DFT results

WMoRuIr (space group Pmmm) / DFT (r2SCAN) / formation energy: -0.13 eV/atom
MnFe2Co (space group I4/mmm) / DFT (r2SCAN) / formation energy: 0.04 eV/atom
ZrCo4Au (space group F-43m) / DFT (r2SCAN) / formation energy: -0.19 eV/atom
NaHgAlCl6 (space group C2) / r²SCAN+rVV10 / formation energy: -1.54 eV/atom
lammerite (copper arsenate) (space group P2_1/c) / DFT (r2SCAN) / formation energy: -1.06 eV/atom; vs measured: formation enthalpy = -1522.6 kJ/mol (298 K)
Sr4PdIn (space group C2/c) / DFT (r2SCAN) / formation energy: -0.40 eV/atom
Ba2LaCu2NbO8 (space group I4/mcm) / r²SCAN+U / formation energy: -2.68 eV/atom
CsTl2Pb (space group P2_1/m) / DFT (r2SCAN) / formation energy: -0.18 eV/atom
BiInRuO6 (space group P-31c) / DFT (r2SCAN) / formation energy: -1.23 eV/atom
Zr2TiNi3PdAs4 (space group Pm) / DFT (r2SCAN) / formation energy: -0.82 eV/atom
Cs2Pt(CN)4Br2 (space group C2/c) / DFT (r2SCAN) / formation energy: -0.30 eV/atom
K2HfH6 (space group P-62m) / DFT (r2SCAN) / formation energy: -0.43 eV/atom
U3Cu2Sb3 (space group P6_3/mmc) / DFT (r2SCAN) / formation energy: -0.51 eV/atom
RaCuOsO5 (space group C2/c) / r²SCAN+U / formation energy: -1.61 eV/atom
Cu2Au3Al2 (space group C2/m) / DFT (r2SCAN) / formation energy: -0.20 eV/atom
La3RuBi (space group Pnma) / r²SCAN+rVV10 / formation energy: -0.73 eV/atom
CaLaZn3 (space group Cmcm) / DFT (r2SCAN) / formation energy: -0.32 eV/atom
Pd12Cu6Te (space group R-3) / DFT (r2SCAN) / formation energy: -0.11 eV/atom
GdNi5 (space group P6/mmm) / DFT (r2SCAN) / formation energy: -0.27 eV/atom; vs measured: formation enthalpy = -165 kJ/mol (powder, direct synthesis calorimetry)
TiTaCo2 (space group Fm-3m) / DFT (r2SCAN) / formation energy: -0.29 eV/atom
Tl3Pb2NpS6 (space group C2/m) / r²SCAN+rVV10 / formation energy: -0.86 eV/atom
Mg2Ni3Si (space group P6_3/mmc) / DFT (r2SCAN) / formation energy: -0.43 eV/atom
YCr2Fe10 (space group Immm) / DFT (r2SCAN) / formation energy: 0.10 eV/atom
CmP5 (space group P2_1/m) / DFT (r2SCAN) / formation energy: -0.60 eV/atom